| Crystal | Symmetry | Case | Method | Remark | Calculated band-gap energy [eV] | measured |
|---|---|---|---|---|---|---|
| AlIn$_{2}$ScN$_{4}$ | - | film with its surfaces parallel to the (010) planes, about 8 Å thick (on the ordered crystal's own axes), with Sb for the outermost N | PBEsol | - | 0.9 | - |
| ZrTeSe | - | ultrathin sheet | HSE06 | - | 0.3 | - |
| Al$_{2}$InN$_{3}$(110) slab | Cmc2$_{1}$ | 9.8 Å film | PBE0@PBE | - | 3.5 | - |
| FeB-type HfSi | Pnma | (001) surface, 10.4 Å film | WC | - | 0.0 | - |
| PtIr | - | film with its surfaces parallel to the (010) planes, about 8 Å thick, with Co for the outermost Ir | PBE | - | 0.0 | - |
| ordered InSe$_{0.5}$S$_{0.5}$ | P3m1 | ultrathin sheet, 4 layers | HSE06@PBE | - | 1.5 | - |
| ordered Bi$_{2}$Se$_{0.5}$Te$_{2.5}$ | P2/m | - | PBE+D3 | - | 0.1 | - |
| magnesium oxide (MgO) | - | (110) surface, 9.0 Å film | HSE06@PBE | - | 3.6 | bulk MgO (rock-salt, Fm-3m): band gap = 7.8 eV (approximate) |
| Sc$_{2}$YN$_{3}$ | Immm | - | RPBE | doubtful: so small a gap may close between the k-points | 0.1 | - |
| ordered Sr$_{0.5}$Ca$_{0.5}$Si$_{2}$ | P2/c | - | PBEsol | - | 0.0 | - |
| In$_{2}$SiGeO$_{7}$ | Cm | - | HSE06@PBE | - | 4.2 | - |
| matlockite-type BaFCl | P4/nmm | (100) surface, 6.5 Å film | PBE0@PBE | - | 6.5 | - |
| Sn$_{3}$TiS$_{4}$Se$_{4}$ | R3m | - | HSEsol | - | 0.6 | - |
| ordered Si$_{0.25}$Ge$_{0.75}$O$_{2}$ | P3m1 | - | PBEsol0 | - | 6.2 | - |
| rutile vanadium dioxide(100) slab | - | 11.5 Å film | LDA | - | 0.0 | bulk VO2 (P21/c): band gap = 0.6 eV (298 K) |
| 3R-molybdenum diselenide | - | ultrathin sheet, 2 layers | r2SCAN+rVV10 | - | 1.2 | MoSe2 (3-layer polytype, R3m): optical gap = 1.51 eV (nanostructure, 2 layers, photoluminescence) |
| zinc-blende beryllium sulfide(110) slab | F-43m | 5.2 Å film | HSE06@PBE | - | 3.3 | bulk BeS (F-43m): band gap = 5.5 eV |
| NiAsSe$_{3}$ | C2/m | - | r2SCAN+rVV10 | - | 0.0 | - |
| Ga$_{2}$In$_{3}$P$_{3}$As$_{2}$(010) slab | Imm2 | 8.1 Å film | PBE0 | - | 2.3 | - |
| HfZrS4 | I-4m2 | (100) surface, 5.1 Å film | HSE06@PBE | - | 2.4 | - |
| α-nickel(II) sulfide(11-20) slab | - | 5.1 Å film | PBEsol | - | 0.0 | bulk NiS (hexagonal NiAs-type, low-temperature phase, P63/mmc): band gap = 0.15 eV (single crystal, optical reflectivity) |
| potassium yttrium tetrafluoride (KYF$_{4}$) | R-3m | (11-20) surface, 4.0 Å film | PBE0 | - | 9.1 | - |
| defect chalcopyrite cadmium thiogallate | I-4 | - | HSE03 | - | 3.2 | band gap = 3.44 eV |
| Tl3AsSeS2 | Cm | - | GW (G0W0 from PBE) | - | 1.2 | - |